First-principles data

Q: What does r²SCAN+rVV10 give for HfTe₂ (hafnium telluride) (P3̄m1) (pressurized to 6 GPa)?
A: The theoretical band gap is 0.0 eV.

Q: What does HSEsol give for a nanosheet of ScSnSbTe₄?
A: The theoretical smallest direct gap is 0.824 eV.

Q: What does DFT-PBEsol give for Fe₂CoNi intermetallic (P4mm) (under uniaxial strain of +3% in the [110] direction)?
A: The lattice constant a is 2.931 Å, the lattice constant c is 15.55 Å, the density is 8.559 g/cm³, the mean distance to the nearest neighbour is 2.416 Å, the shortest distance from Fe to its first shell of neighbours is 2.403 Å and the longest distance from Fe to its first shell of neighbours is 2.931 Å.

Task: estimate the DFT-PBE result for rock-salt VC (Fm-3m) (at 6 GPa).
Answer: volume 9 Å³/atom
As measured, VC (Fm-3m) at ambient pressure has a volume of 9.14 Å³/atom (diffraction).

Task: estimate the DFT-r2SCAN result for CsCl-type RbBr.
Answer: theoretical smallest direct gap 4.972 eV
In experiments on RbBr (Fm-3m), the band gap is 7.7 eV (single crystal).

Task: estimate the DFT (LDA) result for ScInAlN₃ (scandium indium aluminum nitride) (P3m1).
Answer: mean electron effective mass 0.52 m_e

Task: estimate the DFT-PBE result for LaScTa₂S₈ (lanthanum scandium tantalum sulfide) (Cm).
Answer: volume 25 Å³/atom

Task: estimate the DFT-r2SCAN result for ordered PbS₀.₂Se₀.₈ (Immm) (+3.6% strain along the [001] axis, no transverse cell relaxation).
Answer: mean distance to the nearest neighbour 3.068 Å, shortest distance from S to its first shell of neighbours 3.057 Å and longest distance from S to its first shell of neighbours 3.072 Å

Task: estimate the DFT (LDA) result for ordered Sc₀.₈In₀.₂N (R3̄m).
Answer: lattice constant a 3.173 Å, lattice constant c 38.52 Å, density 5.411 g/cm³ and mean distance to the nearest neighbour 2.226 Å

Q: What does DFT-r2SCAN give for a nanosheet of TiSSe (uniaxially strained in-plane by +2.4%, normal to a shortest lattice vector, remaining dimensions unchanged)?
A: The electron affinity is 5.6 eV.

Task: estimate the DFT-PBEsol result for CoNi2Si6 (Immm).
Answer: lattice constant a 3.782 Å, lattice constant b 5.334 Å, lattice constant c 11.35 Å, density 5.003 g/cm³, mean distance to the nearest neighbour 2.302 Å and shortest distance from Si to its first shell of neighbours 2.294 Å

Q: What does DFT-PBEsol give for Au2CuGe3 (P-3m1)?
A: The density of states within about 0.4 eV of the Fermi level is 0.366 states/eV per atom.